Calculated properties

Formula	Space group	Case	lab value	Functional	Cell volume per atom [Å^3/atom]
hexagonal MnNiSi	-	-	-	r2SCAN+rVV10	11.8
ordered LaCoGe0.5Si0.5	P4mm	-	-	DFT-r2SCAN	20.5
LaIr2B2C	I4/mmm	-	-	DFT-r2SCAN	13.1
TlAgHgO2	C2/c	spin polarisation off	-	r2SCAN+rVV10	18.2
PtZnGa	P4/nmm	-	-	DFT-r2SCAN	17.3
ordered HgI1.5Br0.5	Pmm2	-	-	r2SCAN+D3	38.8
Rb2SbBrCl4	C2	-	-	r2SCAN+rVV10	34.0
Hg2Ni3F12	R-3	-	-	r2SCAN+U	12.8
CaRe4Al8	I4/mmm	-	-	DFT-r2SCAN	16.3
Ba2Mg2Bi2O	I4/mmm	-	-	r2SCAN+rVV10	28.0
V3O2	P4/nmm	-	-	DFT-r2SCAN	10.4
Cs2Cu2Cl5	P4/mmm	-	-	r2SCAN+rVV10	26.1
WMoB2	I41md	-	-	DFT-PBE	10.4
LaRh3Si2	P6/mmm	-	-	DFT-PBEsol	16.3
1T-PtSe2	-	-	volume = 20.18 Å³/atom (diffraction)	rev-vdW-DF2	20.6
MgMn2FeO4	Pc	-	-	r2SCAN+U	10.4